Simulation summary

Within MACE-MPA-0 (machine-learned potential), Pb₂Ge₅SeTe₆ [R3m] is found to have a V/N of 29.8 Å³/atom.
Zr₅Ni₄Al [P4/m] (-0.8% uniaxial strain along [110]) was studied in EAM (force field), where its V/N equals 16.9 Å³/atom.
Within rVV10, C₄H₅IN₂O [P1̄] is found to have a V/N of 11.7 Å³/atom. When it is measured, the volume is 12.42 Å³/atom (296 K, diffraction).
Within LAK, GaGeBi2 [Fm-3m] is found to have a V/N of 27.8 Å³/atom.
Mg₂NiGaO₆ [R3] (+0.5% biaxial strain in the (0001) plane) was studied in MACE-MPA-0 (machine-learned potential), where its V/N equals 10.0 Å³/atom.
Hf₃SiC [Cmcm] (-1.6% biaxial strain in the (001) plane) was studied in PET-OMAD-S (machine-learned potential), where its V/N equals 15.8 Å³/atom.
Within r²SCAN, Sc₄RuCo [I422] (at 4 GPa) is found to have a V/N of 18.4 Å³/atom.
Within SevenNet-l3i5 (machine-learned potential), Mn₂O₃ (manganese sesquioxide) [R3̄] (-2% biaxial strain in the (0001) plane) (remark: doubtful) is found to have a V/N of 10.3 Å³/atom. When unstrained Mn2O3 (R-3) is measured, the volume is 9.87 Å³/atom (diffraction).
Within r²SCAN+rVV10, Nb₂MoReTe₈ [P3m1] is found to have a V/N of 26.7 Å³/atom.
C₁₆H₄Cl₄N₄ [P1̄] (at 1 GPa) was studied in HSE06+D3, where its V/N equals 12.2 Å³/atom. In experiments on C16H4Cl4N4 (P-1) at ambient pressure, the volume is 12.89 Å³/atom (296 K, diffraction).
brunogeierite (GeFe₂O₄) (-2% biaxial strain in the (111) plane) was studied in PET-OMat-S (machine-learned potential), where its V/N equals 10.8 Å³/atom. When unstrained GeFe2O4 (Fd-3m) is measured, the volume is 10.63 Å³/atom (diffraction).
Within PET-MAD-S 1.6+D3(BJ) (machine-learned potential), RuO₄ (ruthenium(VIII) oxide) [C2/c] (at 6 GPa) is found to have a V/N of 12.2 Å³/atom.
Within PBEsol, Nb₂WSi₃C₆ [P3m1] is found to have a V/N of 11.9 Å³/atom.
Mg₂Ge₅ZnO₈ [P4mm] (at 1.5 GPa) was studied in r²SCAN+rVV10, where its V/N equals 13.1 Å³/atom.
Within r²SCAN, In2Ga5As5Sb2 [R3m] (at 1 GPa) is found to have a V/N of 25.7 Å³/atom.
ZrTiMoN3 [I4mm] was studied in PBEsol, where its V/N equals 10.4 Å³/atom.
Within SevenNet-l3i5 (machine-learned potential), Hg₈S₃O₂SeTe₂ [Pmm2] is found to have a V/N of 27.0 Å³/atom.
Within PET-OMat-S (machine-learned potential), Cd₅Li₄ [I4/mmm] is found to have a V/N of 19.9 Å³/atom.
Ta3W3Ti2 [Immm] (at 8 GPa) was studied in PET-OMAD-S (machine-learned potential), where its V/N equals 15.8 Å³/atom.
YCo₂NiGa₄ [R3̄m] (-1% uniaxial strain along [0001]) was studied in PBEsol, where its V/N equals 14.5 Å³/atom.
Within HSE06, Li₂Sc₂SiS₆ [Cc] is found to have a V/N of 21.9 Å³/atom.
NiCl3 [R-3c] was studied in r²SCAN, where its V/N equals 19.4 Å³/atom.
Within PBEsol, β-tungsten (-1% uniaxial strain along [111]) is found to have a V/N of 15.9 Å³/atom. Experimentally, unstrained W (Pm-3n) has a volume of 16.42 Å³/atom (diffraction).
Within r²SCAN-L, InAl₇N₂P₆ [Pmm2] (-1.2% uniaxial strain along [010]) is found to have a V/N of 17.9 Å³/atom.
Within r²SCAN+D3(BJ), Nb₂GeSe₂ [R3̄m] is found to have a V/N of 20.6 Å³/atom.
In₃GaTe₂Se₂ [R3m] was studied in r²SCAN+D3(BJ), where its V/N equals 31.3 Å³/atom.
ordered Sn₀.₅Ge₀.₅As [I4̄2d] was studied in r²SCAN (remark: doubtful: it relaxed to a cell whose proportions differ from the given one's by over 8%), where its V/N equals 25.6 Å³/atom.
In₄AlP₂As₃ [R3m] was studied in LDA, where its V/N equals 25.5 Å³/atom.
Sc6WO12 [R-3] (+1% uniaxial strain along [1-100]) was studied in HSE06, where its V/N equals 11.4 Å³/atom. Measurements on unstrained Sc6WO12 (R-3) find a volume of 11.64 Å³/atom (diffraction).
Within r²SCAN, CaCu2O3 [Cmmm] is found to have a V/N of 11.8 Å³/atom.
Within r²SCAN, Sc₄S₃ [Cmmm] (-1.5% biaxial strain in the (001) plane) is found to have a V/N of 18.9 Å³/atom.
CO₂ (carbon dioxide) [Pbcn] (at 3 GPa) was studied in HSE06+D3, where its V/N equals 12.4 Å³/atom. Measurements on CO2 (Pa-3) at ambient pressure find a volume of 14.82 Å³/atom (150 K, diffraction).